First-principles data

Compound  Space group  Case  Method  Calculated band gap Eg [eV]  lab value
WGeSi  -  (100) film, about 8 Å thick, with Sn for the outermost Ge  LDA  0.00  -
hexagonal indium monosulfide (InS)  P-6m2, no. 187  two-dimensional structure, number of layers: 3  r2SCAN+D3(BJ)  1.61  bulk InS (orthorhombic, Pnnm): band gap 2.11 eV (single crystal, 10 K, optical absorption)
Y3Au2  -  (100) film, about 8 Å thick, with Cu for the outermost Au  PBE  0.00  -
orthorhombic TaNbO5 (100)  Pmn2_1, no. 31  5.8-Å-thick slab  PBE  2.31  -
cubic NiAsSe  P2_13, no. 198  -  r²SCAN  0.00  -
orthorhombic V2Cl (001)  C222, no. 21  11.5-Å-thick slab  r2SCAN+rVV10  0.00  -
cubic ordered Na0.75Li1.25Se  P-43m, no. 215  -  PBE+D3  2.66  -
orthorhombic HfGeTe4  Cmc2_1, no. 36  -  HSE06@PBE  0.91  optical gap 0.6 eV (assuming an indirect gap, at room temperature, from a Tauc plot of absorption)
CuPt-ordered GaP0.5As0.5  R3m, no. 160  -  HSE06@PBE  1.50  GaP0.5As0.5 (alloy, F-43m): band gap 2.0 eV (300 K)
orthorhombic BAlN2 (100)  Pmn2_1, no. 31  12.7-Å-thick slab  PBE0@PBE  4.67  -
monoclinic ordered In0.5Ga0.5N (010)  Cm, no. 8  8.4-Å-thick slab  PBEsol  0.79  In0.5Ga0.5N (alloy, wurtzite, P63mc): band gap 1.75 eV (film, 295 K, optical absorption)
orthorhombic W2MoSi6 (001)  C222, no. 21  19.8-Å-thick slab  vdW-DF-C09  0.00  -
orthorhombic HfWVIrO8  Pmmm, no. 47  -  PBEsol  0.00  -
tetragonal MgPbO2  P4mm, no. 99  two-dimensional structure, number of layers: 2  HSE06@PBE  3.29  -
rhombohedral ordered Mg0.75Zn0.25S (11-20)  R-3m, no. 166  5.5-Å-thick slab  PBEsol+D3  0.29  -
monoclinic cadmium pyrovanadate (Cd2V2O7)  C2/m, no. 12  -  LDA+U  2.42  -
Mg6AsP2Br3  R32  -  HSE06@PBE  1.51  -
Y2TaNbO8  P1  -  HSE06  4.24  -
orthorhombic Cu2NiSn (001)  Cmcm, no. 63  8.7-Å-thick slab  RPBE  0.00  -
wurtzite MgSe  P63mc  (10-10) surface, 18.3 Å film  HSE06@PBE  3.53  bulk MgSe (zinc blende, F-43m): band gap 4.05 eV (300 K)
monoclinic MoAsP  Cm, no. 8  -  optB88-vdW  0.00  -
monoclinic GeSi2  C2/m, no. 12  -  LDA  0.36  -
Cd3ZnTeSe3  R3m  -  PBE+D3(BJ)  0.50  -
alpha-quartz silica (0001)  -  7.4-Å-thick slab  r²SCAN  4.00  bulk SiO2 (quartz, P3121): band gap 9.0 eV (approximate)